First-principles data

LiMg2In2 in No. 166 / r2SCAN+rVV10 / volume: 21.9 Å³ per atom
BaIr2BP in No. 123 / r²SCAN / density: 9.94 g/cm³ / cohesive energy: 5.95 eV/atom / states at Fermi level: 0.27 per eV per atom
Lu2AuN2 in No. 139 / linear response in PBEsol / electron-phonon coupling λ: 0.23
cubic K2SiF6 / r2SCAN+rVV10 / formation energy: -3.46 eV per atom; vs lab value: formation enthalpy -2956 kJ/mol (298 K)
Zn2GeS4 in No. 82, temperature: 300, doping: 19 / r²SCAN / conductivity mass with 10¹⁹ electrons per cm³ at 300 K: 0.30 mₑ / complexity factor with 10¹⁹ electrons per cm³ at 300 K: 1.1 / peak power factor with electrons at 300 K for 10 fs along the best axis: 5.5 μW/(cm K²) / conductivity mass with 10¹⁹ holes per cm³ at 300 K: 0.90 mₑ / complexity factor with 10¹⁹ holes per cm³ at 300 K: 5.4 / peak power factor with holes at 300 K for 10 fs along the best axis: 34.0 μW/(cm K²)
Th2SiP in No. 166 / r²SCAN / width of the clear window above the lowest plasmon: 0.00 eV / width of the hyperbolic range of photon energy: 0.00 eV / chroma C*: 3 / lightness L*: 68 / redness a*: 1 / yellowness b*: -3
Ca2(HF)2(AsF6)(HF2)2F in No. 95 / r²SCAN / volume: 11.2 Å³ per atom; vs lab value: volume 11.20 Å³/atom (diffraction)
B2 TiRu in Pm-3m / r²SCAN / phonon-limited resistivity at 300 K along the best direction in r2SCAN: 5.21 μΩ cm / ratio of the highest to the lowest resistivity by direction in r2SCAN: 1 / phonon-limited resistivity at 77 K by Ziman's formula in r2SCAN: 0.47 μΩ cm / rise of the phonon-limited resistivity with temperature at 300 K in r2SCAN: 0.40 % per K / Drude lifetime of the electrons at 300 K in r2SCAN: 42.0 fs / plasma energy in r2SCAN: 4.73 eV
Y2CuSi3 in No. 44 / PBEsol / formation energy: -0.80 eV per atom
CaPd3Si2 in P6/mmm, wavelength: 633, thickness: 10 / PBEsol / chroma C*: 6 / share of sunlight that a flat surface absorbs: 41 % / transmittance of daylight through a film 10 nm thick: 41 % / width of the hyperbolic range of photon energy: 0.00 eV / contrast of the reflectance between polarisations at 633 nm: 29 points / mean absorption of a small sphere in water from 400 to 700 nm: 23.1 μm² per μm³
Ba2LaCl7 in No. 15 / r2SCAN+rVV10 / largest Brillouin figure n⁷p²/ρv: 213.1 10⁻⁹ m² s/kg / change of the mean refractive index with pressure: 14.09 10⁻³ per GPa / largest stress-optic coefficient: 8.78 per TPa / largest acousto-optic figure of merit for longitudinal sound: 9.80 10⁻¹⁵ s³/kg
DyCuW2O8 in No. 2 / HSE06 (remark: 4f levels left out) / calculated band gap: 2.50 eV
BaMg2 in No. 227 / r2SCAN+rVV10 / formation energy: -0.09 eV per atom; vs lab value: BaMg2 (Laves phase, P63/mmc): formation enthalpy -6.4 kJ/mol
PI3 in No. 185 / r2SCAN+rVV10 / volume: 39.5 Å³ per atom
CsNaH2 in No. 123 / r²SCAN / magnetic moment: 0.00 μB per atom
Sr2SnSeS3 in No. 40 / r2SCAN, static, by perturbation theory / powder's static d: 12.05 pm/V / static d for like polarisations in the best direction: 19.18 pm/V
SrTc2Si2 in No. 139 / r²SCAN / largest atomic moment: 0.77 μB / magnetisation: 0.00 T / size of the spin polarisation at Fermi level: 0.0 % / lead of parallel spins over the best other order: -9 meV per magnetic atom
NaCaSb in No. 216 / r2SCAN+rVV10 / volume: 32.8 Å³ per atom
Gd2Ni3B6 in No. 65 / PBEsol / mean linear thermal expansion at 300 K in the full quasi-harmonic approximation by PBEsol: 8.2 10⁻⁶/K / share of the other modes' expansion at 300 K that stiffening modes cancel, by PBEsol: 0.0 %
Na2SrTa2O7 in I4/mmm / r²SCAN / magnetic moment: 0.00 μB per atom
HgNiS2 in No. 14 / r2SCAN+rVV10 / magnetic moment: 0.00 μB per atom
Y5Pt4 in No. 92 / r²SCAN / magnetic moment: 0.00 μB per atom
K2Th2P3F in R-3m / r²SCAN (remark: without LO-TO splitting) / highest zone-center phonon: 289 cm⁻¹
Ba3B2S6 in No. 167 / an independent-particle absorption spectrum (r2SCAN+rVV10, shifted to HSE06's gap) / birefringence at 589 nm: 0.331 / refractive index at 589 nm: 2.19 / calculated height of the onset of absorption above the band gap: 0.18 eV
CsMoO2(AsO4) in No. 70 / r²SCAN / magnetic moment: 0.00 μB per atom
LaIn3 in No. 221 / r²SCAN / formation energy: -0.59 eV per atom; vs lab value: formation enthalpy -49.94 kcal/mol (AuCu3 type, 298 K, DTA)
Ti2Ag2Al in No. 139 / r²SCAN / width of the hyperbolic range of photon energy: 0.00 eV / chroma C*: 4 / lightness L*: 79 / redness a*: -2 / yellowness b*: 3 / least plasma energy over polarisations: 1.51 eV
Li6PbSi in No. 156 / PBEsol / density: 3.42 g/cm³ / states at Fermi level: 0.24 per eV per atom
InTiTaO6 in No. 33 / r²SCAN / static dielectric constant: 23.7
SrPtP in No. 194 / PBEsol, at 300 K with vibrations / volume at 300 K with vibrations by PBEsol: 21.70 Å³ per atom
Li3BiS3 in No. 129 / r2SCAN+rVV10 / magnetic moment: 0.00 μB per atom
CsGaO2 in No. 122 / r²SCAN / density: 5.46 g/cm³ / energy above competing phases: -124 meV/atom